DFT results

crystal & space group & system & functional & remark & result & expt. \\
\hline
ScNi2 & Fd-3m & - & PBE & - & total magnetic moment per atom 0.0 μ_B/atom & - \\
orthorhombic KMn₂SnO₆ & Cmcm, no. 63 & - & PBE & - & ρ 3.85 g/cm^3; signed distance to the hull of all other phases (positive above) 65 meV atom⁻¹; cohesive energy 4.72 eV per atom & - \\
triclinic CaYV₂O₆ & P1, no. 1 & - & r2SCAN+U & - & atomic volume 11 Å3/atom & - \\
rhombohedral Ca₄NiO₅ & R3̄m, no. 166 & - & r2SCAN+U & - & ρ 3.91 g/cm^3 & - \\
monoclinic Ba₂Cr₃NiAs₄ & C2/m, no. 12 & - & r2SCAN & - & computed E_g 0.0 eV & - \\
Li3Mn(CN2)N & P4/nmm & - & r2SCAN+rVV10 & - & computed smallest direct gap 1.56 eV & - \\
hexagonal ScCuSi & P6̄2m, no. 189 & - & r2SCAN & - & total magnetic moment per atom 0.0 μ_B/atom & - \\
CaPdH2 & Cmcm & - & r2SCAN & - & atomic volume 13 Å3/atom & - \\
chalcopyrite CuBSe₂ & - & - & PBE & - & ρ 5.58 g/cm^3; signed distance to the hull of all other phases (positive above) 15 meV atom⁻¹; cohesive energy 3.87 eV per atom & - \\
monoclinic CuMnBr₄ & P2/m, no. 10 & - & r2SCAN+U+rVV10 & - & computed E_g 0.0 eV & - \\
tetragonal Cs₂Co₂Te₂Cl & I4/mmm, no. 139 & - & r2SCAN+rVV10 & - & ΔE_f -0.9 eV per atom & - \\
CuInGeSe4 & I-4 & - & r2SCAN+rVV10 & - & computed E_g 1.0 eV & CuInGeSe4 (tetragonal): band gap = 1.26 eV \\
BaGeH3 & C2/m & - & HSE06 & - & atomic volume 19 Å3/atom & - \\
tetragonal WOF₄ & P4/n, no. 85 & without spin polarization & r2SCAN+U+rVV10 & - & computed E_g 5.2 eV & - \\
tetragonal BiThGeTaO₈ & I4̄, no. 82 & - & HSE06 & - & computed smallest direct gap 5.24 eV; computed E_gap with SO coupling 4.45 eV; ρ 8.77 g/cm^3; signed distance to the hull of all other phases (positive above) 55 meV atom⁻¹ & - \\
CsMnFeP2 & Cmme & - & r2SCAN+rVV10 & - & maximum local magnetic moment 3.60 Bohr magnetons; magnetization 0.00 T & - \\
rhombohedral Pb₃Mo₂F₁₂ & R3, no. 146 & - & PBEsol & - & ρ 6.41 g/cm^3 & - \\
cubic As₄O₆ & - & - & r2SCAN+D4 & - & atomic volume 17 Å3/atom & volume = 16.98 Å³/atom (diffraction) \\
V2Pt & Fm-3m & - & PBE & - & atomic volume 18 Å3/atom & - \\
hexagonal Cs₃CuO₃ & P6̄2m, no. 189 & - & r2SCAN & - & ρ 4.89 g/cm^3; signed distance to the hull of all other phases (positive above) 42 meV atom⁻¹; cohesive energy 3.18 eV per atom & - \\
orthorhombic NaCaCo₂F₇ & Imma, no. 74 & - & r2SCAN+U & - & ρ 3.75 g/cm^3; signed distance to the hull of all other phases (positive above) 16 meV atom⁻¹ & - \\
rhombohedral LiH₆AsO₆ & R3, no. 146 & compare: mixture & RPBE & - & GGA-RPBE energy gap 3.76 eV & - \\
monoclinic Pr₂NiTiO₆ & P2₁/c, no. 14 & - & r2SCAN & 4f levels left out & computed smallest direct gap 2.80 eV & - \\
tetragonal YbPO₄ & I4₁/amd, no. 141 & - & HSE06 & - & computed E_g 4.6 eV & - \\
orthorhombic V₂O₄·H₂O & Fmm2, no. 42 & - & r2SCAN & - & total magnetic moment per atom 0.0 μ_B/atom & - \\
orthorhombic WReRh & Ama2, no. 40 & - & r2SCAN & - & center of gravity of the occupied Rh d-projected DOS -3.19 eV & - \\
triclinic Rb₃Fe₄(PO₄)₄ & P1, no. 1 & - & r2SCAN & - & ρ 3.28 g/cm^3; signed distance to the hull of all other phases (positive above) 41 meV atom⁻¹; cohesive energy 5.11 eV per atom; density of states at the Fermi energy 0.55 per eV per atom & - \\
orthorhombic Sc₂NiSi₂ & Immm, no. 71 & - & PBE & - & ρ 4.17 g/cm^3; signed distance to the hull of all other phases (positive above) 68 meV atom⁻¹; cohesive energy 5.23 eV per atom; density of states at the Fermi energy 0.91 per eV per atom & - \\
orthorhombic Zn₃Al₂Te₆ & Pmm2, no. 25 & - & HSEsol & - & total magnetic moment per atom 0.0 μ_B/atom & - \\
orthorhombic CsCdI₃ & Fmmm, no. 69 & - & HSE06 & - & atomic volume 94 Å3/atom & - \\
monoclinic Ho(OH)₂Cl & P2₁/m, no. 11 & - & optB86b-vdW & - & ρ 5.59 g/cm^3; signed distance to the hull of all other phases (positive above) -55 meV atom⁻¹ & - \\
hexagonal YbCu₅ & - & - & r2SCAN & - & atomic volume 14 Å3/atom & volume = 14.83 Å³/atom (diffraction) \\